Simulation summary

At the PBEsol level, orthorhombic In3GaP3As (Pmm2) (+2.4% (001) biaxial strain) shows an average volume per atom of 25.1 Å³/atom. According to PET-MAD-S 1.6 (machine-learned potential), wurtzite GaAs (P63mc) has an average volume per atom of 22.8 Å³/atom. In experiments on GaAs (F-43m), the volume is 22.59 Å³/atom (diffraction). At the LDA level, monoclinic Ge4SSe3 (Pm) (remark: doubtful: it includes the strain energy of another functional's geometry) shows an E_f of -0.24 eV atom⁻¹. At the B3LYP level, trigonal zinc germanium nitride (P3m1) (uniaxial strain ε = +2.4% along [11-20]) (remark: doubtful: the step to a band edge, which was taken from another method's bands, may not hold here) shows a theoretical direct gap E_g,dir of 0.546 eV. Measurements on unstrained ZnGeN2 (beta-NaFeO2-type orthorhombic, Pna21) find a band gap of 3.4 eV (powder, UV-vis diffuse reflectance). According to MACE-MPA-0 (machine-learned potential), monoclinic NiMo3 (P2/m) (remark: without LO-TO splitting) has an ω_max(Γ) of 194 cm^-1. According to r2SCAN, body-centered cubic vanadium (+1.5% (110) biaxial strain) has a density of states N(E) averaged over approximately E_F ± 0.2 eV of 1.677 states/eV per atom, an avg. Fermi velocity v_F of 4.057 10⁵ m/s, an elastic strain energy of 2.490 meV atom⁻¹ and a mean in-plane stress σ_∥ (positive = tensile) of 1.885 GPa. At the r2SCAN level, rhombohedral TiTaGe2 (R-3m) shows a density of states N(E) averaged over approximately E_F ± 0.2 eV of 0.581 states/eV per atom and an avg. Fermi velocity v_F of 4.208 10⁵ m/s. At the PBEsol level, monoclinic Lu4Ag2LiCuS8 (Cm) (-2.25% equibiaxial strain in (001), other strain components zero) (remark: doubtful) shows a CBM effective mass of 0.72 m_0. According to AM05, delafossite copper indium oxide has an E_f of -1.06 eV atom⁻¹. At the PBE level, Al5PAs4 (R3m) shows a directional harmonic mean hole mass ⟨1/m_h*⟩⁻¹ of 0.260 m_0. According to MACE-MPA-0 (machine-learned potential), orthorhombic Co4HfZrSi4 (Cmmm) (uniaxial strain ε = +1.5% along [010]) has an elastic strain energy of 1.654 meV atom⁻¹ and a tension-positive uniaxial stress of 2.621 GPa. At the PET-OMAD-S (machine-learned potential) level, monoclinic Zn3CdS2SeTe (Cm) (+1.5% (001) biaxial strain) shows an average volume per atom of 23.8 Å³/atom. According to LDA+U, Cd4MnS5 (R3m) (-3% biaxial strain in the (0001) plane, other dimensions held) has a theoretical VBM–CBM gap of 0.64 eV. According to PET-OMat-S (machine-learned potential), orthorhombic Y2ScAsN4 (Pmm2) has an E_f of -1.04 eV atom⁻¹. At the LDA level, SrAl2SnO6 (P4/mmm) (at 8 GPa) shows an a-axis lattice constant of 3.659 Å, a c lattice constant of 7.195 Å, a density of 6.142 g cm⁻³, a mean distance to the closest neighbouring atom of 1.954 Å and an Al-site bond length averaged over the 6 nearest neighbours of 1.824 Å. According to MACE-MPA-0 (machine-learned potential), cubic Ta3NbC4 (Pm-3m) has a Voigt–Reuss–Hill shear modulus of 208.0 GPa, a Young's modulus (Voigt–Reuss–Hill average) of 526.6 GPa, a C11 of 733.4 GPa, a C12 of 195.3 GPa, a C44 of 175.0 GPa and a Hill-averaged Poisson ratio of 0.266. According to PBEsol0, orthorhombic SnGeS2 (Pmn2_1) (pressure: 8 GPa) has a theoretical VBM–CBM gap of 1.45 eV. At the PBE+D3(BJ) level, TaSe2 (R-3m) shows a density of states N(E) averaged over approximately E_F ± 0.2 eV of 0.523 states/eV per atom, an avg. Fermi velocity v_F of 5.318 10⁵ m/s, a directionally averaged bare plasma frequency of 4.474 eV, a basal-plane Drude plasma energy ħω_p of 5.234 eV, a ρ × λ (directional average) of 14.30 10⁻¹⁶ Ω m² and a product of resistivity and electron mean free path in the ab plane of 10.75 10⁻¹⁶ Ω m². As measured, TaSe2 (P63/mmc) has a plasma energy of 0.746 eV (along c, from the spectral weight below 2,000 cm⁻¹, by infrared reflectivity, on a single crystal). According to MACE-MPA-0+D3(BJ) (machine-learned potential), TaSbO5 (Pmc21) (remark: doubtful) has a compression modulus of 189 GPa. At the PBEsol level, MgHf2Nb (Pmm2) (remark: doubtful: it includes the strain energy of another functional's geometry) shows an E_f of 0.21 eV atom⁻¹. According to r2SCAN, cubic Mn2Nb2O7 (Fd-3m) has a largest atomic spin magnetic moment of 4.600 μB. At the PBE level, cubic zirconium oxysulfide (F-43m) (remark: without LO-TO splitting) shows an ω_max(Γ) of 361 cm^-1. At the GLLB-SC level, SnPtS4 (P3m1) shows a theoretical VBM–CBM gap of 1.36 eV. At the PBEsol level, D022-TiGa3 (+1.6% (100) biaxial strain) shows a c lattice constant of 8.810 Å, a density of 6.880 g cm⁻³, a mean distance to the closest neighbouring atom of 2.654 Å, a shortest center-to-vertex distance in the Ga coordination polyhedron of 2.654 Å and a longest Ga bond length in the first coordination shell of 2.912 Å. When unstrained TiGa3 (D022, I4/mmm) is measured, a = 3.789, c = 8.734 Å. At the PW91 level, cubic TiW (Pm-3m) shows a theoretical VBM–CBM gap of 0.00 eV. According to PBEsol, rhombohedral FeNiHf2O6 (R3) (+4.5% (0001) biaxial strain) has a largest atomic spin magnetic moment of 3.660 μB and a mean in-plane stress σ_∥ (positive = tensile) of 14.84 GPa. According to r2SCAN, orthorhombic Ag3In3Sn2 (Pmm2) (pressure: 1 GPa) has a longest Ag bond length in the first coordination shell of 3.291 Å and a dilatation ΔV/V of -1.843 %. At the LDA level, hexagonal TaC2 (P6/mmm) (lattice parameters set to TaB2 values) shows a density of states N(E) averaged over approximately E_F ± 0.2 eV of 0.466 states/eV per atom and an avg. Fermi velocity v_F of 8.040 10⁵ m/s. According to PBEsol, rhombohedral Co3NiSi4 (R3) has an average volume per atom of 10.6 Å³/atom. According to PBEsol, tetragonal HZO (P-4m2) (+4.5% equibiaxial strain in (001), other strain components zero) has an elastic strain energy of 76.26 meV atom⁻¹ and a mean in-plane stress σ_∥ (positive = tensile) of 23.04 GPa. At the PBEsol level, orthorhombic BaCa2Sb2 (Cmc2_1) shows an E_f of -1.04 eV atom⁻¹. According to PBE, indium nitride has a Voigt–Reuss–Hill shear modulus of 53.24 GPa, a Young's modulus (Voigt–Reuss–Hill average) of 139.3 GPa, a C11 of 199.7 GPa, a C12 of 92.38 GPa, a C13 of 75.58 GPa and a C33 of 205.5 GPa. As measured, InN (P63mc) has a C12 of 104 GPa (298 K). As measured, InN (P63mc) has a C11 of 225 GPa (film, grazing-incidence inelastic x-ray scattering), a C13 of 108 GPa (film, grazing-incidence inelastic x-ray scattering) and a C33 of 265 GPa (film, grazing-incidence inelastic x-ray scattering).